Simulation summary

[DFT-r2SCAN] Y3CuIn3Ge2 (P-62m): reflectance (450 nm) = 56 %, reflectance (550 nm) = 51 %, reflectance (633 nm) = 51 %, reflectance (650 nm) = 52 %
[r2SCAN+rVV10] C2H2N10Rb2 (P21/c): volume = 12.6 Å³/atom; vs lab value: volume 13.02 Å³/atom (100 K, diffraction)